Computed values

DFT-PBEsol predicts that BeZnS2 in P3m1 (+1.5% biaxial strain in the (0001) plane) has a strain perpendicular to the (0001) plane of -0.712 %.

DFT-PBEsol predicts that cubic AgCd in Pm3̄m, no. 221 has a unit-cell edge length a of 3.307 Å, a crystal density of 10.12 g/cm³, a nearest-neighbor distance averaged over all atoms of 2.864 Å, a shortest Ag nearest-neighbour distance of 2.864 Å and a maximum distance from Ag to its first-shell neighbors of 2.864 Å. Experiment gives it a = 3.33 Å (β', B2, phase below 210 °C).

DFT (LDA) gives ceria (CeO2) in Fm-3m (at 4 GPa) a calculated smallest valence-to-conduction band gap at the same k-point of 2.129 eV. In experiments on CeO2 (fluorite, Fm-3m) at ambient pressure, the smallest direct gap is 3.37 eV (powder, diffuse reflectance).

DFT-PBEsol predicts that W2Ta in P-3m1 (remark: doubtful) has a mean Fermi speed of 7.744 10⁵ m/s.

DFT-PBEsol gives pyrite-type FeTe₂ in Pa3̄, no. 205 a Hill-averaged shear modulus GH of 89.51 GPa, an E_Hill of 213.3 GPa, a C11 of 267.9 GPa, a C12 of 39.02 GPa, a C44 of 75.90 GPa and a ν_VRH of 0.192.

MACE-MPA-0 (machine-learned potential) predicts that rocksalt SbSc (biaxial ε∥ = -0.5%, (110) plane) (remark: without LO-TO splitting) has a highest Γ-point phonon frequency of 202 cm^-1.

DFT-PBE predicts that trigonal Al₂C₂Hf₃W in P3m1, no. 156 (using the Ti₃WAl₂C₂ cell parameters) has a density of states N(E) averaged over approximately EF ± 0.2 eV of 0.346 states/eV per atom.

DFT-PBEsol gives tetragonal Ga₂LuNi₂ in I4/mmm, no. 139 a V/N of 15 Å³ per atom.

DFT-PBEsol gives D022 Al₃Ta a unit-cell edge length a of 3.829 Å, a c-axis length of 8.503 Å, a crystal density of 6.978 g/cm³, a nearest-neighbor distance averaged over all atoms of 2.707 Å, a shortest Al nearest-neighbour distance of 2.707 Å and a maximum distance from Al to its first-shell neighbors of 2.861 Å. In the lab, Al3Ta (I4/mmm) shows a = 3.84, c = 8.56 Å (DO22) and a density of 7.02 g/cm³ (298 K).

DFT (r2SCAN) gives L21 GaNi₂Ti a density of states N(E) averaged over approximately EF ± 0.2 eV of 0.792 states/eV per atom and a mean Fermi speed of 3.073 10⁵ m/s.

DFT (r2SCAN) predicts that Ti3CN2 in P-3m1 has a formation energy of -1.7 eV/atom.

HSE06@PBE gives ClNa (pressurized to 4 GPa) a calculated smallest valence-to-conduction band gap at the same k-point of 7.024 eV. As measured, ClNa (ClNa structure, Fm-3m) at ambient pressure has a band gap of 8.6 eV.

PET-OMat-S (machine-learned potential) gives O3-NaO₂Sc in R3̄m, no. 166 (biaxial ε∥ = -1%, (0001) plane) a V/N of 12 Å³ per atom. Experimentally, unstrained NaO2Sc (R-3m) has a volume of 11.77 Å³/atom (diffraction).

HSE06@PBE predicts that InPS4 in I-4 has a calculated smallest valence-to-conduction band gap at the same k-point of 3.545 eV. As measured, InPS4 (I-4) has a band gap of 3.44 eV.

PET-OMAD-S (machine-learned potential) gives L12 Al₃Hf in Pm3̄m, no. 221 a Hill-averaged shear modulus GH of 46.35 GPa, an E_Hill of 121.3 GPa, a C11 of 148.4 GPa, a C12 of 84.21 GPa, a C44 of 59.32 GPa and a ν_VRH of 0.308.

DFT-PBEsol gives Li8SeS3 in Pm-3m a V/N of 16 Å³ per atom.